Computed values

Calculations on PtS (space group P4_2/mmc, No. 131) (ε_[100] = -0.5%, uniaxial) with rev-vdW-DF2 yield a volume of 18.9 Å^3/atom. When unstrained PtS (P42/mmc) is measured, the volume is 18.36 Å³/atom (diffraction). With r2SCAN+D3(BJ), we obtain for CaZnO2 (space group P3121) a volume of 13.6 Å^3/atom. With DFT (PBEsol), we obtain for Mg6In2O (space group P4/mmm, No. 123) a volume of 19.0 Å^3/atom. Calculations on Sr2P (space group Pnnm) with DFT (r2SCAN) yield a volume of 39.1 Å^3/atom.